InAl5N6 [P3m1]
functional: r2SCAN+rVV10
calculated largest spacing between adjacent energy levels near the Fermi level: 1.838 eV
calculated ε(lowest unoccupied) − ε(highest occupied): 1.838 eV

Hf2TiCN2 [Imm2], (010) surface, 11.3 Å film
functional: GGA-PBE
⟨dNN⟩: 2.178 Å
film thickness t from the outermost nuclear positions: 9.083 Å
minimum distance between any two atoms: 2.094 Å

WMoSe4 [C2/m]
functional: HSEsol
calculated energy band gap: 1.4 eV
experiment: Mo0.5W0.5Se2 (monolayer, P63/mmc): optical gap 1.57 eV (monolayer, 300 K, photoluminescence)

MgZn2Te3 (100) surface [Imm2], 6.5 Å film
functional: LDA
E_vac − E_VBM: 5.6 eV

Hf2CrN3 (10-10) surface [P-3m1], 8.2 Å film
functional: GGA-PBE
⟨dNN⟩: 2.053 Å
film thickness t from the outermost nuclear positions: 7.041 Å
minimum distance between any two atoms: 1.835 Å

SnPbS2 [P4/mmm]
functional: HSEsol
calculated energy band gap: 0.3 eV
experiment: SnPbS2 (Pnma): optical gap 1.05 eV

Sb2SeTe2 [R3m], sheet, 1 layer
functional: LDA
remark: doubtful: it includes the strain energy of another functional's geometry
formation enthalpy: -0.1 eV per atom

PdNiGe2 (100) surface [Pmn2_1], 7.0 Å film
functional: r²SCAN
N(E) within ~0.2 eV of EF: 0.444 states/eV per atom

SnSi5C6 [P3m1], In substituting for Sn, 1 in 4
functional: PBE+D3(BJ)
remark: doubtful: it includes the strain energy of another functional's geometry
energy of substitution: 0.7 eV

SiSe2 (silicon diselenide) [I-42d], (110) slab, 6.3 Å film
functional: HSE06@PBE
CBM depth below vacuum: 4.0 eV

Zr5AgSb3 [P6_3/mcm]
functional: AM05
N(E) within ~0.4 eV of EF: 0.656 states/eV per atom

LuScPt2Bi2 [R3m], substitutional silver on the platinum site (next to 4 Bi, 3 Lu and 1 Sc), 1 in 8
functional: MACE-MPA-0 (machine-learned potential)
energy of substitution: 2.1 eV

CdZnSe2 [R3m]
functional: LDA
volume: 24 Å³ per atom

In4Ga3As7 [Cm], Hg substituting for Ga (site 3 of 3), 1 in 9
functional: GGA-PBEsol
lattice constant a: 7.264 Å
b-axis lattice constant: 4.191 Å
lattice parameter c: 24.04 Å
⟨d⟩ from the doped site to its 4 NNs: 2.632 Å
relative change in volume per atom: 0.678 %

LaYTe6 [Amm2], sheet, 1 layer
functional: LDA
remark: doubtful: it includes the strain energy of another functional's geometry
formation enthalpy: -1.0 eV per atom

NaLiC2 [Imm2]
functional: GGA-PBE
volume: 16 Å³ per atom